Calculated properties

Crystal  Symmetry  System  Theory  Remark  Result  experiment
Hf4CN3  Pm-3m  (001)-plane biaxial strain: +1%  rev-vdW-DF2  -  V/N 11.9 Å³ per atom  -
tetragonal bilayer strontium ruthenate  -  +2% [100] uniaxial strain, lateral dimensions fixed  MACE-MPA-0 (machine-learned potential)  -  energy difference ΔE with respect to the unstrained lattice 2.965 meV/atom; uniaxial stress (+ tensile, − compressive) 3.446 GPa  -
In2GaPAs2  P3m1  ε_[0001] = +1%, uniaxial  r2SCAN  -  V/N 25.8 Å³ per atom  -
BiS2 (bismuth disulfide)  C2/m  -  PBE+D3(BJ)  -  m_h* (harmonic average over directions) 0.315 m_e  -
Pd2Ge  Pnma  -  PET-OMat-S (machine-learned potential)  doubtful: it relaxed to a cell whose proportions differ from the given one's by over 8%  V/N 15.5 Å³ per atom  -
PbGeSiS6  P2  -  PBE  doubtful: the gap is so narrow that the bands may be inverted  m_h* (harmonic average over directions) 0.736 m_e  -
SrAuMnAs2  I-4m2  -  SevenNet-0 (machine-learned potential)  -  lowest zone-centre optic mode frequency (negative when imaginary) -40.21 cm⁻¹  -
Li2AgAl  F-43m  -  PBEsol  without LO-TO splitting  highest Γ-point phonon frequency 406 cm⁻¹  -
MoS2  -  sheet, +2.4% biaxial strain in its plane  r2SCAN  -  energy difference ΔE with respect to the unstrained lattice 16.84 meV/atom; avg. in-plane σ_2D (tension > 0) 3.861 N/m  -
PdTaNbS6  -  sheet, +3% uniaxial strain along a shortest lattice vector  PBE  -  lattice parameter along the a axis 3.381 Å; unit-cell parameter b 18.20 Å; ⟨d_NN⟩ 2.419 Å; geometric thickness (center to center of the outermost atoms) 3.633 Å; minimum first-shell distance around S 2.342 Å; longest S–X distance (X = first-shell neighbor) 2.616 Å  -
Zr4InAlC2  P-6m2  -  LDA  -  electronic DOS in a window of about ±0.2 eV centered on the Fermi energy 0.309 states/eV per atom  -
ordered Zr0.25Ti0.75O2  Immm  -  SevenNet-0 (machine-learned potential)  -  V/N 11.4 Å³ per atom  -
ordered AlP0.5As0.5  P-4m2  -  PBEsol  without LO-TO splitting  highest Γ-point phonon frequency 413 cm⁻¹  -
Li3BiSe3  R3c  -  PBEsol  -  lattice parameter along the a axis 11.27 Å; lattice parameter c 8.334 Å; mass density 5.072 g/cm^3; ⟨d_NN⟩ 2.539 Å  -
Ti2AgAl  P4/mmm  -  LDA  -  electronic DOS in a window of about ±0.2 eV centered on the Fermi energy 1.113 states/eV per atom; Fermi-surface average of v_F 2.720 10⁵ m/s  -
SnSSe  -  free-standing 2D crystal  PBEsol  doubtful  ionisation energy 6.10 eV  -
TaTiGe2  Pmmn  in the HfTiGe2 lattice  PBEsol  -  theoretical bandgap 0.00 eV  -
LaYLu2O6  R32  -  SevenNet-0 (machine-learned potential)  -  lowest zone-centre optic mode frequency (negative when imaginary) -169.1 cm⁻¹  -
BiNbTe4  Imma  (010)-plane biaxial strain: +0.5%  r2SCAN  -  V/N 34.8 Å³ per atom  -
CuBiTe2  R3m  -  AM05  doubtful: it includes the strain energy of another functional's geometry  ΔH_f 0.06 eV/atom  CuBiTe2 (phase not stated): formation enthalpy = -61.3 kJ/mol (298 K, EMF)
Al4Br7  R-3m  -  LDA  doubtful  average electron effective mass 0.43 m_e  -
WReSnSe6  Cm  -2% biaxial strain in the (001) plane  LDA  -  electronic DOS in a window of about ±0.2 eV centered on the Fermi energy 0.351 states/eV per atom  -
rocksalt silver chloride  -  (111)-plane biaxial strain: +2.4%  PBE  doubtful  m_h* (harmonic average over directions) 0.724 m_e  -
VCoSi  Pnma  -1.5% biaxial strain in the (001) plane  PBEsol  -  V/N 11.5 Å³ per atom  unstrained VCoSi (Pnma): volume = 12.23 Å³/atom (293 K, diffraction)